We ran HSE06 hybrid DFT on Sn2ZrTiO6 in Pmm2 (+3% uniaxial strain along [010]) and found that its computed E_gap is 2.33 eV.
When NbSbBr in P-6m2 (+1% biaxial strain in the (0001) plane) is calculated with rev-vdW-DF2, the computed E_gap is 0.00 eV.
We ran DFT (PBE) on a 2D sheet of MoNb2S8W (ε_biax = -1% in plane) (remark: doubtful: the gap is so narrow that the bands may be crossed or inverted) and found that its computed E_gap is 0.09 eV.
We ran DFT (PBE) on Sn2Si2SO7 in Cm and found that its computed E_gap is 0.84 eV.
When ordered WS1.5Se0.5 in Cm, monoclinic (-1.5% axial strain along [010] at fixed cross-section) is calculated with vdW-DF-C09, the computed E_gap is 0.86 eV.
When CHfNbSi in R3m, rhombohedral is calculated with DFT (PBE), the computed E_gap is 0.00 eV.
When Al2BaO6Ti in P4/mmm, tetragonal (1.5 GPa) is calculated with HSE06 hybrid DFT, the computed E_gap is 1.34 eV.
When MgO8W2Zn in P2, monoclinic (uniaxial [001] strain of +2.4%) is calculated with mBJ, the computed E_gap is 4.15 eV.
When CdNiPd2 in Pmm2, orthorhombic (without spin polarization) is calculated with DFT (PBE), the computed E_gap is 0.00 eV.
When Sb2Se2Te in R3m, rhombohedral is calculated with r²SCAN+rVV10, the computed E_gap is 0.32 eV.
We ran GW (G0W0@PBE) on ordered Ga1.5Al0.5O3 in R3, rhombohedral (+2% (0001) biaxial strain) and found that its computed E_gap is 4.42 eV. When Ga1.5Al0.5O3 (alloy, monoclinic beta, C2/m) is measured, the band gap is 5.15 eV (film, XPS energy loss onset).
We ran HSEsol on Al2PAs in P213 and found that its computed E_gap is 1.30 eV.
When Bi2Ge2SeTe4 in Cm, monoclinic ((001) biaxial strain, ε∥ = +3%, ε⊥ = 0) is calculated with r2SCAN meta-GGA (remark: doubtful: the k-points may have missed a band edge, or a crossing of bands), the computed E_gap is 0.37 eV.
We ran PBEsol+D3(BJ) on In2GaSbAs2 in Cm and found that its computed E_gap is 0.00 eV.
When Cd2O6TiZr in R3, rhombohedral is calculated with DFT (PBE), the computed E_gap is 2.31 eV.
When GaScO3 in R3m is calculated with r2SCAN meta-GGA, the computed E_gap is 2.61 eV.
When rock-salt LaP in Fm-3m is calculated with HSEsol, the computed E_gap is 0.00 eV.
We ran DFT (PBEsol) on Sr2BiTaO6 in P4/mmm and found that its computed E_gap is 0.00 eV.
When AlInN3Sc in P3m1, trigonal is calculated with DFT (PBEsol), the computed E_gap is 1.23 eV.
We ran HSE06@PBE on lithium tetrachlorogallate (LiGaCl4) in C2/m, monoclinic (+3% axial strain along [010] at fixed cross-section) and found that its computed E_gap is 4.43 eV.
We ran revPBE+D3(BJ) on Cu6Hg3As4S12 in R3 (+1.5% uniaxial strain along [0001]) and found that its computed E_gap is 0.48 eV.
We ran HSE06 hybrid DFT on BiLiO6Ti2 in R3, rhombohedral ((0001) biaxial strain, ε∥ = +2%, ε⊥ = 0) and found that its computed E_gap is 4.15 eV.
When ordered In0.25Ga0.75Se in P3m1, trigonal is calculated with GW (G0W0@PBEsol), the computed E_gap is 1.25 eV.
We ran WC on GeSi6Sn5 in P3m1, trigonal and found that its computed E_gap is 0.00 eV.
When A15 GeTa3 is calculated with WC, the computed E_gap is 0.00 eV. Experimentally, GeTa3 (Pm-3n) has a band gap of 0 eV (A15 (Cr3Si type), a metal, no gap).
We ran PW91 on cubic zirconium carbide ((110) biaxial strain, ε∥ = +2.4%, ε⊥ = 0) and found that its computed E_gap is 0.00 eV.
When cubic barium titanate in Pm-3m, cubic is calculated with HSEsol, the computed E_gap is 3.08 eV. Experimentally, BaTiO3 (Pm-3m) has a band gap of 3.41 eV (thermal gap from high-temperature equilibrium conductivity (above 600 C), conductivity minimum vs PO2).
When T2-B2Mo5Si (7.5 GPa) is calculated with DFT-LDA, the computed E_gap is 0.00 eV. Experiment gives B2Mo5Si (I4/mcm) at ambient pressure a band gap of 0 eV (a metal, no gap).
When C5WZr4 in R-3m, rhombohedral (+2% (0001) biaxial strain) is calculated with DFT-LDA, the computed E_gap is 0.00 eV.
When ordered Ge0.25Si0.75 in P3m1, trigonal ((0001) biaxial strain, ε∥ = +2.4%, ε⊥ = 0) is calculated with PBE0 (remark: doubtful: the step to a band edge, which was taken from another method's bands, may not hold here), the computed E_gap is 1.63 eV.
We ran DFT (PBE) on BaHf2O6Pb in P4/mmm, tetragonal (-0.8% (001) biaxial strain) and found that its computed E_gap is 3.52 eV.
We ran DFT (PBEsol) on As4Nb2P3SbTa2 in Cm, monoclinic (-0.5% (010) biaxial strain) and found that its computed E_gap is 0.00 eV.